DFT results

Formula  Space group  Theory  Volume [Å³/atom]  measured
Li2Mg2GeO5  P2_1  DFT-PBEsol  11.1  -
Cu3MoO6  P-1  DFT-r2SCAN  11.7  -
CoO  P6_3/mmc  r2SCAN+U  9.7  CoO (Fm-3m): volume 9.65 Å³/atom (diffraction)
ZrNbNi2Ga2  P-62m  DFT-r2SCAN  14.9  -
LiYSe2  R-3m  r2SCANh  23.1  -
V3Mo2O13  C2/m  r2SCAN+U  12.5  -
La4Y7Mg7Zn2  P4mm  DFT-r2SCAN  28.2  -
MnRuBr6  P312  r2SCAN+U+rVV10  27.5  -
W2ReOsB2  Fmm2  DFT-r2SCAN  11.8  -
UNi4C2  P21/c  DFT-r2SCAN  10.6  -
W2CCl2  P-3m1  r2SCAN+rVV10  16.6  -
BaRu2Ge2  I4/mmm  DFT-PBE  21.5  -